| formula | space group | case | method | remark | result | observed |
|---|---|---|---|---|---|---|
| BaYAs | I4/mmm | +1% biaxial strain in the (110) plane | PBE | - | strain normal to the (110) plane -0.413 % | - |
| MnNi3 | P4/mmm | - | MEAM (force field) | - | volume 11.3 Å³ per atom | MnNi3 (Pm-3m): volume = 11.60 Å³/atom (diffraction) |
| SnSi3O8 | P3m1 | - | PET-MAD-S 1.6 (machine-learned potential) | - | volume 19.3 Å³ per atom | - |
| Ti3PtS8 | R-3m | - | PBE | without LO-TO splitting | top optical phonon 354 cm⁻¹ | - |
| ordered Zr0.5Ti0.5O2 | Cmmm | +2% biaxial strain in the (001) plane, other dimensions held | PET-MAD-S 1.6 (machine-learned potential) | - | energy relative to the unstrained cell 12.64 meV/atom; mean in-plane stress, positive in tension 8.280 GPa | - |
| zirconium disulfide | I41/amd | - | LDA (VWN) | doubtful: it includes the strain energy of another functional's geometry | energy relative to the P21/c structure 106.5 meV/atom | - |
| zinc metastannate | R3c | - | PET-OMAD-S (machine-learned potential) | - | volume 11.3 Å³ per atom | - |
| CaPbTe2 | P4/mmm | +0.8% biaxial strain in the (001) plane | optB88-vdW | - | volume 35.0 Å³ per atom | - |
| AuSbTe2 | R-3m | - | RPBE+D3 | - | density of states at the Fermi level 0.367 states/eV per atom | - |
| ordered W0.5Mo0.5SSe | - | isolated sheet, +3.2% biaxial strain in its plane | PBE+rVV10L | doubtful | electron affinity 4.23 eV | - |
| anatase titanium dioxide | - | +1% biaxial strain in the (001) plane | PBEsol | - | static permittivity 60.2 | unstrained TiO2 (anatase, I41/amd): static permittivity = 30 |
| ordered Ge0.5Si0.5O2 | Imm2 | - | PBEsol | - | volume 19.0 Å³ per atom | - |
| HgSi4 | Fmmm | - | PET-OMAD-S (machine-learned potential) | - | volume 18.5 Å³ per atom | - |
| Tb12FeCoBi4 | Pm | - | PBE | - | volume 28.2 Å³ per atom | - |
| Pb2ZrNbO6 | Fm-3m | - | PBEsol | - | density of states within about 0.2 eV of the Fermi level 0.373 states/eV per atom | - |
| titanium orthosilicate | F-43m | - | r2SCAN | - | mean electron mass 3.87 electron masses | - |
| ordered BaZr0.5Ti0.5O3 | Fm-3m | +0.5% uniaxial strain along [001] | rigid-ion Morse (force field) | - | volume 13.7 Å³ per atom | - |
| ordered Hf0.25Zr0.75N | R-3m | - | PET-MAD-S 1.6 (machine-learned potential) | - | bulk modulus 211 GPa | - |
| TaW | Cmmm | -3.6% biaxial strain in the (100) plane, other dimensions held | CHGNet 0.3.0 (machine-learned potential) | without LO-TO splitting | top optical phonon 142 cm⁻¹ | - |
| dhcp palladium | - | - | PBE | - | lattice constant a 2.779 Å; lattice constant c 9.169 Å; density 11.53 g/cm³; mean distance to the nearest neighbour 2.779 Å; shortest distance from Pd to its first shell of neighbours 2.779 Å; longest distance from Pd to its first shell of neighbours 2.798 Å | Pd (Fm-3m): density = 12.03 g/cm³ (293 K) |
| SrNi3VO8 | R-3m | - | r2SCAN | - | largest spin moment on one atom 0.900 μB | - |
| CuAu-type In0.5Ga0.5As | - | - | PBEsol | without LO-TO splitting | top optical phonon 237 cm⁻¹ | - |
| BaSrHf2O6 | P4/mmm | - | PW91 | - | energy of formation -3.47 eV per atom | - |
| CePdSn | F-43m | - | r2SCAN | - | energy of formation -0.84 eV per atom | - |
| ordered BiScSe0.5Te2.5 | - | isolated sheet | PBE | - | hole mass (harmonic mean over directions) 0.287 m_e | - |
| MgCu2-type LuAl2 | - | - | PW91 | without LO-TO splitting | top optical phonon 428 cm⁻¹ | - |
| hexagonal Mg2Ni | - | -3% uniaxial strain along [0001] | EAM (force field) | doubtful: it relaxed to a cell whose proportions differ from the given one's by over 8% | volume 19.0 Å³ per atom | unstrained Mg2Ni (P6222): volume = 17.25 Å³/atom (diffraction) |
| Hg2ZnS3 | I-4m2 | - | PBE | - | volume 24.7 Å³ per atom | - |
| rutile magnesium fluoride | - | +0.5% biaxial strain in the (001) plane | PBE+D3(BJ) | - | energy relative to the unstrained cell 0.115 meV/atom; mean in-plane stress, positive in tension 0.910 GPa | - |
| lithium hexafluoroplatinate(IV) | P42/mnm | +3% biaxial strain in the (001) plane | PW91 | - | theoretical smallest direct gap 2.488 eV | - |
| CoNiSi4 | R-3m | -1% biaxial strain in the (10-10) plane | revPBE | - | density of states within about 0.2 eV of the Fermi level 0.177 states/eV per atom | - |
| ordered ZnS0.25Se0.25Te0.5 | Amm2 | - | PBEsol+U | - | hole mass (harmonic mean over directions) 0.248 m_e | - |